Simulation summary

[r2SCAN] PtPb2I (R-3m): cell volume per atom = 30 Å³ per atom
[r2SCAN+U+rVV10] KFeCl₄ (P2₁/m, No. 11): cell volume per atom = 28 Å³ per atom; vs measured: KFeCl4 (P21): volume 29.37 Å³/atom (293 K, diffraction)
[r2SCAN] Sr₂SiO₃Br₂ (I4/m, No. 87): cell volume per atom = 20 Å³ per atom
[r2SCAN] RbCo₂F₇ (P4/mbm, No. 127): cell volume per atom = 14 Å³ per atom
[PBE] La₂MgCu₂ (P4/mbm, No. 127): cell volume per atom = 25 Å³ per atom; vs measured: volume 24.86 Å³/atom (diffraction)
[r2SCAN] KFe₄Bi₁₂ (Im3̄, No. 204): cell volume per atom = 28 Å³ per atom
[r2SCAN] PdSnF₈ (P1̄, No. 2), without spin polarization: cell volume per atom = 13 Å³ per atom
[PBE] Ba2MnCu3Sb4 (P-4m2): cell volume per atom = 25 Å³ per atom
[HSE06+D3] K₂PdCl₄ (P4/mmm, No. 123): cell volume per atom = 28 Å³ per atom; vs measured: volume 28.77 Å³/atom (diffraction)
[r2SCAN+rVV10] SrV₂O₆ (C2/m, No. 12): cell volume per atom = 15 Å³ per atom; vs measured: SrV2O6 (Pnma): volume 12.49 Å³/atom (diffraction)
[r2SCAN+D4] N₂S₄O₂ (P1̄, No. 2): cell volume per atom = 19 Å³ per atom
[PBE] Li2BaTiS4 (I-42m): cell volume per atom = 23 Å³ per atom
[r2SCAN] MnNiRuSi (F4̄3m, No. 216): cell volume per atom = 12 Å³ per atom
[r2SCAN+U] MgNiMnO₄ (P4₁22, No. 91): cell volume per atom = 10 Å³ per atom
[r2SCAN] GaMo4S8 (F-43m): cell volume per atom = 18 Å³ per atom; vs measured: volume 17.77 Å³/atom (diffraction)
[r2SCAN] ZnCrO₄ (Cmcm, No. 63): cell volume per atom = 12 Å³ per atom
[r2SCAN+U] pyroxene NaMnGe₂O₆: cell volume per atom = 12 Å³ per atom
[r2SCAN] FeGa₃ (P4₂/mnm, No. 136): cell volume per atom = 16 Å³ per atom; vs measured: volume 16.07 Å³/atom (diffraction)
[r2SCAN+D4] PSF₃ (Pnma, No. 62): cell volume per atom = 19 Å³ per atom
[r2SCAN] LuYV₂O₈ (I4̄m2, No. 119): cell volume per atom = 13 Å³ per atom
[r2SCAN+rVV10] FrCs₂AgAt₄ (I4̄2m, No. 121): cell volume per atom = 48 Å³ per atom
[r2SCAN] Ti₈Rh₃B₆ (Cmmm, No. 65): cell volume per atom = 12 Å³ per atom
[r2SCAN] Ta2CoOsIr4 (P4/mmm): cell volume per atom = 14 Å³ per atom
[r2SCAN+rVV10] AlSCl (Pmn2₁, No. 31): cell volume per atom = 23 Å³ per atom
[r2SCAN] Mn₂Ge (F4̄3m, No. 216): cell volume per atom = 16 Å³ per atom
[r2SCAN+rVV10] LuCoGaH₂ (P6̄m2, No. 187): cell volume per atom = 11 Å³ per atom
[PBE] Cs₂BeSiS₄ (Fddd, No. 70): cell volume per atom = 30 Å³ per atom
[r2SCAN+rVV10] Ca₄PbO₅ (P2₁/m, No. 11): cell volume per atom = 15 Å³ per atom
[r2SCAN+U] Mo₂P₂O₇ (C2/m, No. 12): cell volume per atom = 14 Å³ per atom
[r2SCAN] TlIrCl6 (F-43m): cell volume per atom = 28 Å³ per atom
[optB86b-vdW] K2PdBr4 (P4/mmm): cell volume per atom = 33 Å³ per atom; vs measured: volume 33.79 Å³/atom (diffraction)
[r2SCAN] CaBe(CO₃)F₂ (Pm, No. 6): cell volume per atom = 11 Å³ per atom